Crystal	Space group	System	Functional	Remark	Volume per atom [Å^3/atom]	experimental value
monoclinic benzene (C6H6)	-	(001) biaxial strain, ε = +1.5%	r²SCAN+D3(BJ)-ATM	-	9.5	unstrained C6H6 (P21/c): volume = 9.30 Å³/atom (298 K, diffraction)
Zn8In	I4/mmm	-	DFT (PBEsol)	-	15.3	-
Ta6Pt7	R-3m	-	hybrid DFT (HSE06)	-	16.5	-
LaPt4Ag	F-43m, no. 216	-	DFT-LDA	-	17.8	-
stannite Cu2CdSnSe4	I-42m, no. 121	uniaxial strain ε = -3% along [100]	vdW-DF	-	27.6	unstrained Cu2CdSnSe4 (I-42m): volume = 24.26 Å³/atom (diffraction)
CoTi2O4	Fd-3m, no. 227	-	DFT (r2SCAN)	doubtful	10.8	-
Pb2CdBeS4	P3m1, no. 156	-	hybrid DFT (HSE06)	-	26.3	-
Sc4C2SbAs	P-6m2, no. 187	(11-20) biaxial strain, ε = +0.5%	DFT (r2SCAN)	-	17.4	-
Mn8Sn	I4/mmm, no. 139	-	DFT (r2SCAN)	-	11.6	-
Nb3W2Mo2	R-3m, no. 166	-	hybrid DFT (HSE06)	-	16.4	-
α-WO3	P4/nmm, no. 129	-	PET-OMAD-S (machine-learned potential)	-	13.9	volume = 13.83 Å³/atom (diffraction)
Au4In3Sb	I4/mmm, no. 139	-	DFT (r2SCAN)	-	23.0	-
Nb2Se	P4/nmm, no. 129	(001) biaxial strain, ε = -1%	HSE06+D3(BJ)	-	17.0	unstrained Nb2Se (C2/m): volume = 18.51 Å³/atom (diffraction)
Ga3AlTeSe3	P3m1, no. 156	(0001) biaxial strain, ε = +1%	CHGNet 0.3.0+D3(BJ) (machine-learned potential)	-	25.3	-
Nb4GaC2As	P-6m2, no. 187	-	PET-OMAD-S (machine-learned potential)	-	14.2	-
BaIrGeO6	P312, no. 149	-	SevenNet-l3i5 (machine-learned potential)	-	15.0	-
NbRh2Zn	Fm-3m, no. 225	-	vdW-DF2	-	16.1	-
Zr6PdSe2	P-62m, no. 189	-	vdW-DF3-opt2	-	19.9	-
Nb2Co4Si3	P-3m1, no. 164	-	SevenNet-l3i5 (machine-learned potential)	doubtful: it relaxed to a cell whose proportions differ from the given one's by over 8%	12.8	-
Fe3Ni	P63/mmc, no. 194	under 8 GPa pressure	DFT (PBEsol)	-	9.8	-
C3H5I5NNb	Pna21, no. 33	-	PET-MAD-S 1.6+D3(BJ) (machine-learned potential)	-	23.5	-
CoAgAu5	R3m, no. 160	-	DFT (PBEsol)	-	16.2	-
Na2UF8	I4/mmm, no. 139	-	PBEsol+SOC	-	14.8	-
In3Ga3PSb5	Pm	+2.4% uniaxial strain along [001]	PET-MAD-S 1.6 (machine-learned potential)	-	30.7	-